Calculated properties

Task: estimate the DFT-r2SCAN result for RhCuTe4 (P2/m) (external pressure of 2 GPa) (remark: without LO-TO splitting).
Answer: highest optical phonon frequency at Γ 225 cm-1

Task: estimate the DFT-PBEsol result for Fr2CuCl5 (P4/mmm).
Answer: heat of formation -1.2 eV atom⁻¹

Q: What does DFT-r2SCAN give for CaPdZnGa2 (I-4m2)?
A: The ρλ product along [001] is 11.46 10⁻¹⁶ Ω m².

Task: estimate the MACE-MPA-0 (machine-learned potential) result for ordered Sc0.25In0.25Al0.5N (C2/m) (+2% (001) biaxial strain, out-of-plane dimension fixed).
Answer: E_strained − E_unstrained 12.23 meV per atom and mean in-plane normal stress in the tension-positive convention 8.955 GPa

Q: What does PET-OMat-S (machine-learned potential) give for LiTaRuGe (F-43m) (remark: without LO-TO splitting)?
A: The highest optical phonon frequency at Γ is 427 cm-1.

Q: What does rVV10 give for ordered In2Se2.5S0.5 (Cm) (uniaxial [010] strain of -2.4%)?
A: The min. optical phonon freq. at Γ (imag. as negative) is 11.61 cm-1.

Task: estimate the DFT-PBEsol result for SrLiAs (P-6m2).
Answer: incompressibility 41 GPa

Q: What does DFT-PBEsol give for Sc3PtO (Pm-3m) (remark: without LO-TO splitting)?
A: The highest optical phonon frequency at Γ is 506 cm-1.

Task: estimate the AM05 result for La4GePTe2 (P2/m).
Answer: electronic density of states near the Fermi level (within about 0.4 eV) 0.340 states/eV per atom

Task: estimate the DFT-PBEsol result for Mn2W (I4/mmm) (remark: doubtful: it relaxed to a cell whose proportions differ from the given one's by over 8%).
Answer: electronic density of states near the Fermi level (within about 0.4 eV) 1.444 states/eV per atom, spin polarization near the Fermi level 57.37 %, highest zone-center phonon frequency of the computed cell 234.6 cm-1 and maximum spin magnetic moment on a single atom 1.277 Bohr magnetons

Task: estimate the DFT-PBEsol result for ordered Ga0.4Al0.6P0.4Sb0.6 (R3m).
Answer: hole eff. mass (directional harmonic avg.) 0.152 mₑ, Voigt–Reuss–Hill shear modulus 35.25 GPa, isotropic Young's modulus in the Voigt–Reuss–Hill (VRH) scheme 89.13 GPa, elastic stiffness constant C11 115.9 GPa and elastic stiffness constant C12 38.70 GPa

Q: What does MACE-MPA-0+D3(BJ) (machine-learned potential) give for InGa5Sb6 (P3m1)?
A: The elastic stiffness constant C44 is 19.97 GPa, the Voigt-Reuss-Hill Poisson ratio ν_VRH is 0.305, the Vickers hardness (empirical model) is 3.523 GPa, the polycrystalline longitudinal sound velocity is 3.862 km s⁻¹, the S-wave velocity of the polycrystalline material is 2.047 km s⁻¹ and the Debye temperature from elastic constants is 220.0 K.

Q: What does r2SCAN-L give for Ni2AuCu (P4/mmm)?
A: The total magnetic moment per atom is 0.2 μ_B/atom.

Task: estimate the DFT-r2SCAN result for CsK2ScP2O8 (P-3m1) (+2.4% uniaxial strain along [11-20]).
Answer: mean transverse normal strain -0.768 %

Q: What does PBE0+SOC give for ZnPbF6 (R-3) (uniaxial [1-100] strain of +2%)?
A: The min. optical phonon freq. at Γ (imag. as negative) is 81.38 cm-1.

Task: estimate the DFT-r2SCAN result for Zr2WSi2 (P4/mbm).
Answer: electronic density of states near the Fermi level (within about 0.2 eV) 0.308 states/eV per atom

Task: estimate the DFT-HSE06 result for BaCu2SiS4 (I-42m).
Answer: calculated band-gap energy 2.5 eV

Task: estimate the PET-MAD-S 1.6 (machine-learned potential) result for Hf2ZnN (R-3m).
Answer: cell volume per atom 15 Å^3/atom

Q: What does DFT-r2SCAN give for MoNb2CN2 (I4/mmm)?
A: The heat of formation is -0.7 eV atom⁻¹.

Q: What does SevenNet-l3i5 (machine-learned potential) give for FeNi3 (I4/mmm) (in the FePd3 lattice) (remark: without LO-TO splitting)?
A: The highest optical phonon frequency at Γ is 98 cm-1.

Task: estimate the AM05+SOC result for MgTi2Ir (Fm-3m).
Answer: cell volume per atom 16 Å^3/atom

Task: estimate the GFN1-xTB (tight binding) result for RhIr7 (Fm-3m).
Answer: cell volume per atom 15 Å^3/atom

Q: What does DFT-PBEsol give for Ga2AlN2P (Imm2) (biaxial ε_∥ = +1.6%, (001) plane)?
A: The calculated minimum direct band gap is 0.313 eV.

Q: What does DFT-PBEsol give for ScCuOTe (P4/nmm)?
A: The elastic stiffness constant C13 is 53.59 GPa, the elastic stiffness constant C33 is 137.4 GPa, the elastic stiffness constant C44 is 25.70 GPa, the Voigt-Reuss-Hill Poisson ratio ν_VRH is 0.311, the polycrystalline longitudinal sound velocity is 4.735 km s⁻¹ and the S-wave velocity of the polycrystalline material is 2.481 km s⁻¹.

Task: estimate the optB88-vdW result for Ti3Pd (I4/mmm).
Answer: average electron speed at the Fermi level 1.871 10⁵ m/s

Task: estimate the DFT-PBEsol result for D019 Ti3Ga (P63/mmc).
Answer: cell volume per atom 16 Å^3/atom
Measurements on Ti3Ga (P63/mmc) find a volume of 16.54 Å³/atom (diffraction).

Q: What does TM give for PtB (Cmcm)?
A: The cell volume per atom is 11 Å^3/atom.
Measurements on PtB (P63/mmc) find a volume of 9.91 Å³/atom (diffraction).

Task: estimate the DFT-PBEsol result for LuWN3 (Pm).
Answer: calculated minimum direct band gap 0.689 eV

Q: What does DFT-r2SCAN give for CaZnO2 (Cmcm)?
A: The hole eff. mass (directional harmonic avg.) is 1.229 mₑ.

Q: What does DFT-HSE06 give for ordered In0.6Al0.4P0.8Sb0.2 (Imm2) (uniaxial [100] strain of -0.8%)?
A: The calculated minimum direct band gap is 1.273 eV, the E_strained − E_unstrained is 0.513 meV per atom and the uniaxial stress (tension positive) is -0.822 GPa.

Q: What does DFT-r2SCAN give for HfCu2Si2 (I4/mmm)?
A: The electronic density of states near the Fermi level (within about 0.2 eV) is 0.229 states/eV per atom, the polarization-averaged intraband plasma energy is 3.213 eV, the Drude plasma frequency for light polarized in the basal plane is 3.414 eV, the free-carrier plasma energy in the c direction is 2.766 eV, the ρ × λ (directional average) is 26.26 10⁻¹⁶ Ω m² and the resistivity–mean free path product in the basal plane is 23.25 10⁻¹⁶ Ω m².

Q: What does rev-vdW-DF2 give for InTe (R3m) (biaxial ε_∥ = -3%, (0001) plane)?
A: The min. optical phonon freq. at Γ (imag. as negative) is 32.07 cm-1.